* 2H-WSSe: GLLB-SC calculated E_g^dir 2.042 eV; vs measured: WSSe (alloy, P63/mmc): optical gap 1.77 eV (1 layer, micro-photoluminescence peak)
* Hf3S4Se2 (Cm), two-dimensional crystal, 1 monolayer: HSE06@PBE calculated E_g^dir 1.887 eV
* 4H-carborundum (10-10), hydrogen-terminated film, 8.0 Å thick: r2SCAN meta-GGA calculated E_g^dir 3.143 eV; vs measured: bulk SiC (cubic, F-43m): smallest direct gap 6.0 eV (300 K)
* RbNaF2 (P4/mmm): HSE06@PBE calculated E_g^dir 7.092 eV
* Al4P3As (010) (Cm), t_film = 9.8 Å: PBE0@PBE calculated E_g^dir 2.515 eV
* CsCuO (100) (Cmcm), t_film = 11.8 Å: GGA-PBEsol calculated E_g^dir 0.827 eV
* keatite (silicon(IV) oxide) (P4_32_12): GGA-PBEsol calculated E_g^dir 5.559 eV; vs measured: SiO2 (P42/mnm): optical gap 8.75 eV (single crystal, 290 K, optical absorption threshold)
* BAs (P63/mmc), sheet, 2 layers: HSE06 hybrid DFT calculated E_g^dir 0.702 eV; vs measured: bulk BAs (zinc blende, F-43m): smallest direct gap 4.12 eV (300 K, spectroscopic ellipsometry)
* Mg3ZnO4 (110) (P4/mmm), t_film = 4.3 Å: HSE06 hybrid DFT calculated E_g^dir 4.191 eV
* alpha-quartz GeO2 (P3221), (0001) surface, 9.5 Å film: GGA-PBE calculated E_g^dir 3.705 eV; vs measured: bulk GeO2 (hexagonal, quartz type, P3121): band gap 6.6 eV
* ZnCd3Se4 (I-42m), two-dimensional crystal, 2-layer: HSE06@PBE calculated E_g^dir 2.201 eV
* NaScZn4N4 (100) (P2/m), t_film = 5.8 Å: GGA-PBEsol calculated E_g^dir 0.840 eV
* Mg2AsI (11-20) (P3m1), t_film = 8.2 Å: DFT-LDA calculated E_g^dir 1.220 eV
* portlandite (CaH2O2), two-dimensional crystal, 2-layer: PBE+D3(BJ) calculated E_g^dir 3.716 eV
* Zn2NCl (010) (Pna2_1), t_film = 10.9 Å: GGA-PBEsol calculated E_g^dir 2.300 eV; vs measured: bulk Zn2NCl (Pna21): band gap 3.21 eV
* LiF (lithium fluoride), (001) facet, t_film = 10.0 Å: HSE06@PBE calculated E_g^dir 8.836 eV; vs measured: bulk LiF (Fm-3m): optical gap 12.61 eV (at an unstated temperature)